Al$_2$PSb (R3m), +1.2% biaxial strain in the (0001) plane by LAK => volume 25.9 Å³ per atom
TaNi$_2$Cu (I4/mmm) by DFT-LDA => density of states within about 0.2 eV of the Fermi level 0.811 states/eV per atom, mean Fermi velocity 1.846 10⁵ m/s
Mg$_3$Y$_6$Cu$_2$Ni (Cmmm), +0.5% biaxial strain in the (010) plane by optB88-vdW => density of states within about 0.4 eV of the Fermi level 0.862 states/eV per atom
Sc2InAlC (P4/mmm) by DFT (PBEsol) => formation energy -0.54 eV per atom
In2Si2O7 (C2/m), +1% uniaxial strain along [001] by DFT (PBEsol) => computed band gap 2.87 eV
MgZnO2 (P-4m2), at 15 GPa by DD-r²SCANH => computed band gap 5.23 eV; vs lab value: Mg0.5Zn0.5O (alloy): band gap 4.5 eV (film, metastable solid solution)
rock-salt tin arsenide, at 2 GPa by PET-OMAD-S (machine-learned potential) => longitudinal speed of sound in a polycrystal 4.103 km/s, transverse speed of sound in a polycrystal 2.087 km/s, elastic Debye temperature 246.0 K; vs lab value: SnAs (Fm-3m) at ambient pressure: Debye temperature 235 K (calorimetric)
Rb$_2$HfBr$_4$I$_2$ (C2/m), +2.4% uniaxial strain along [010] by HSE06 hybrid DFT => computed band gap 3.80 eV